At the r2SCAN+rVV10 level, Sb (space group Im-3m) shows a mean atomic volume of 27 Å3/atom. When Sb (R-3m) is measured, the volume is 30.21 Å³/atom (299 K, diffraction). At the GGA-PBE level, alpha-GeSe (space group Pnma) shows a mean atomic volume of 25 Å3/atom. Experiment gives it a volume of 22.91 Å³/atom (diffraction). According to r²SCAN, Co18In (space group R-3, rhombohedral) has a mean atomic volume of 11 Å3/atom. At the r²SCAN level, SrMgTiO4 (space group P2/c, monoclinic) shows a mean atomic volume of 13 Å3/atom. At the GGA-PBE level, Gd2CSe (space group P63/mmc) shows a mean atomic volume of 21 Å3/atom. According to r2SCAN+U, Li2Ag2Cr5O10 (space group P-3m1, trigonal) has a mean atomic volume of 10 Å3/atom. At the r2SCAN+rVV10 level, Li3TlMgTe3 (space group Pmm2) (no spin) shows a mean atomic volume of 28 Å3/atom. According to r2SCAN+rVV10, ZnSn2Cl6 (space group P21/c) has a mean atomic volume of 24 Å3/atom. At the r²SCAN level, Ba2MgMoO6 (space group P-3m1, trigonal) shows a mean atomic volume of 14 Å3/atom. At the r2SCAN+U level, TlVCl3 (space group Pm-3m) shows a mean atomic volume of 25 Å3/atom. At the r²SCAN level, Ba2ScNbO6 (space group P-3m1, trigonal) shows a mean atomic volume of 14 Å3/atom. At the GGA-PBE level, MnSn2O6 (space group P42/mnm, tetragonal) shows a mean atomic volume of 12 Å3/atom. According to r²SCAN, Mn3Ni6Ge4 (space group P6/mmm, hexagonal) has a mean atomic volume of 13 Å3/atom. At the GGA-PBE level, CuFeSe2 (space group P-42m, tetragonal) shows a mean atomic volume of 21 Å3/atom. Experiment gives CuFeSe2 (P-42c) a volume of 21.12 Å³/atom (diffraction). According to r²SCAN, ordered Hf0.5Zr0.5Os (space group Fm-3m, cubic) has a mean atomic volume of 17 Å3/atom. At the GGA-PBE level, ScIr4Al8 (space group I4/mmm, tetragonal) shows a mean atomic volume of 16 Å3/atom. At the r²SCAN level, KNbO3 (space group Ima2, orthorhombic) shows a mean atomic volume of 16 Å3/atom. In the lab, KNbO3 (P4mm) shows a volume of 12.98 Å³/atom (diffraction). According to r²SCAN, Co3CrO4(OH)4 (space group P212121, orthorhombic) has a mean atomic volume of 7 Å3/atom. At the r²SCAN level, Gd2AgO4 (space group Cmce, orthorhombic) shows a mean atomic volume of 14 Å3/atom. According to r2SCAN+rVV10, Pd2SeSCl2 (space group Cm, monoclinic) has a mean atomic volume of 22 Å3/atom. According to HSE, Fr2NaAcCl6 (space group R-3, rhombohedral) has a mean atomic volume of 36 Å3/atom. According to r2SCAN+U, KFeF3 (space group Cmmm) has a mean atomic volume of 14 Å3/atom. Experiment gives KFeF3 (Pm-3m) a volume of 13.98 Å³/atom (diffraction). According to r²SCAN, BaZn2Sb2 (space group P-3m1, trigonal) has a mean atomic volume of 29 Å3/atom. At the HSE level, TlLaO2 (space group P63/mmc) shows a mean atomic volume of 19 Å3/atom. According to r²SCAN, SrPa2O6 (space group P-31m, trigonal) has a mean atomic volume of 17 Å3/atom. At the r2SCAN+U level, NaFeF3 (space group P-1, triclinic) shows a mean atomic volume of 13 Å3/atom. In experiments on NaFeF3 (Cmcm), the volume is 11.95 Å³/atom (300 K, diffraction). According to r²SCAN, CsMnAs (space group P4/nmm, tetragonal) has a mean atomic volume of 29 Å3/atom. At the GGA-PBE level, Cs6CdP2Te (space group R-3m) shows a mean atomic volume of 51 Å3/atom. According to r²SCAN, MnCuGa4 (space group P42/mmc, tetragonal) has a mean atomic volume of 16 Å3/atom. According to r2SCAN+rVV10, KZnN (space group P4/nmm, tetragonal) has a mean atomic volume of 15 Å3/atom. According to r2SCAN+rVV10, Ti2Nb5C (space group C2/m, monoclinic) has a mean atomic volume of 16 Å3/atom. According to r2SCANh, sulvanite-type Cu3TaS4 (space group P-43m) has a mean atomic volume of 21 Å3/atom.